DFT results

DFT (PBE) run on ScAlN2 (space group P4/mmm, No. 123) finished: ΔE_f = -1.4 eV/atom
optB88-vdW run on Li2SrSnS4 (space group I-42m, No. 121), at 3 GPa finished: average volume per atom = 21 Å³/atom; vs experiment: Li2SrSnS4 (I-42m) at ambient pressure: volume = 21.94 Å³/atom (296 K, diffraction)
Buckingham (force field) run on brookite titanium(IV) oxide, -1.5% uniaxial strain along [010] finished: strain energy = 0.875 meV per atom, tension-positive uniaxial stress = -1.718 GPa
rev-vdW-DF2 run on rhodium ditelluride (space group P-3m1, No. 164), on the lattice of CoTe2 finished: avg. NN distance r_NN = 2.621 Å, avg. NN distance at the Rh site (6 neighbors) = 2.621 Å
DFT (PBE) run on Sr2PbSnO6 (space group C2/m), +4.5% biaxial strain in the (001) plane finished: a-axis length = 10.65 Å, lattice parameter b = 6.159 Å, lattice parameter c = 5.904 Å, volumetric mass density = 6.447 g/cm³, avg. NN distance r_NN = 2.210 Å, minimum first-shell distance around Sn = 2.096 Å
r2SCAN meta-GGA run on beta-tin elemental silicon, +2.4% uniaxial strain along [110], other dimensions held finished: density of states within about 0.2 eV of the Fermi energy = 0.340 states/eV per atom, avg. Fermi velocity v_F = 13.11 10⁵ m/s, strain energy = 6.642 meV per atom, tension-positive uniaxial stress = 5.334 GPa
r2SCAN meta-GGA run on Cd4P6ICl (space group C2), +0.8% biaxial strain in the (010) plane finished: average electron effective mass = 0.33 m_e
DFT-LDA run on WMo3N4 (space group P-6m2) finished: volumetric mass density = 11.25 g/cm³, avg. NN distance r_NN = 2.143 Å, a-axis length = 2.822 Å, lattice parameter c = 22.59 Å
DFT (PBE) run on Ti4CoNiCu2 (space group P4mm, No. 99), +2.4% biaxial strain in the (110) plane finished: magnetic moment per atom = 0.1 μB per atom
DFT-LDA run on cubic BaSnO3 (space group Pm-3m) finished: Hill shear modulus = 102.9 GPa, VRH-averaged elastic modulus E = 255.8 GPa, C11 = 310.9 GPa, C12 = 92.79 GPa, C44 = 99.04 GPa; vs experiment: shear modulus = 99.9 GPa (polycrystal, 95% dense, ultrasonic pulse-echo), Young's modulus = 244 GPa (cubic, ceramic, 298 K, about 95% dense)
DFT (PBEsol) run on Sr6CN2Te (space group P4/mmm, No. 123), at 1.5 GPa finished: ΔV/V = -2.898 %
SevenNet-0 (machine-learned potential) run on wurtzite InAs (space group P63mc) finished: average volume per atom = 30 Å³/atom; vs experiment: InAs (F-43m): volume = 27.79 Å³/atom (diffraction)
PET-OMAD-S (machine-learned potential) run on Zn5Ga3 (space group R-3m, No. 166) finished: lowest ω_opt(Γ) (< 0 if imaginary) = 17.22 1/cm
PBE+D3(BJ) run on GaTe, sheet (remark: without LO-TO splitting) finished: highest-frequency Γ mode without LO–TO splitting = 287 1/cm
DFT (PBE) run on VNbO4 (space group Cmmm, No. 65), +3% uniaxial strain along [010], other dimensions held finished: magnetic moment per atom = 0.3 μB per atom
PW91 run on ZrSi (space group Fm-3m) (remark: without LO-TO splitting) finished: highest-frequency Γ mode without LO–TO splitting = 350 1/cm